Calculated properties

Calculations on TaW (space group Cmme) with LDA+SOC yield an average DOS within approximately ±0.2 eV of the Fermi level of 0.725 states/eV per atom and an avg. Fermi velocity vF of 5.447 10⁵ m/s. Calculations on Cd6S2Se3Te (space group Pm) (-0.8% uniaxial strain along [001]) with DFT (PBEsol) yield a V/N of 27.9 Å³ per atom. Experiment gives Ti2CuSb3 (P-4m2) a volume of 22.18 Å³/atom (diffraction). With DFT (PBEsol), we obtain for Ti₂CuSb₃ (space group P4̄m2) a V/N of 19.2 Å³ per atom. With r²SCAN+rVV10+SOC, we obtain for PbGeBr₄ (space group C2) a V/N of 32.7 Å³ per atom. Calculations on Pd₃Ti (space group Pmmn) (+3% (001) biaxial strain) with DFT (PBEsol) yield an E_strain of 23.38 meV/atom and a mean in-plane stress σ∥ (positive = tensile) of 8.399 GPa. With HSE06 hybrid DFT, we obtain for TaCsSb₂O₈ (space group C2/m) a calculated VBM–CBM gap of 4.37 eV. With DFT (PBEsol), we obtain for BiGd₂O₂ (space group I4/mmm) (under +1.5% shear between [100] and [001]) an average DOS within approximately ±0.2 eV of the Fermi level of 0.140 states/eV per atom, an electron spin polarization in an energy window around EF of -10.70 %, a max. atomic spin moment ms of 6.830 μB, an E_strain of 0.367 meV/atom and a τ of 0.388 GPa. Calculations on Rh3Li2 (space group R-3m) with optPBE-vdW yield a V/N of 14.5 Å³ per atom.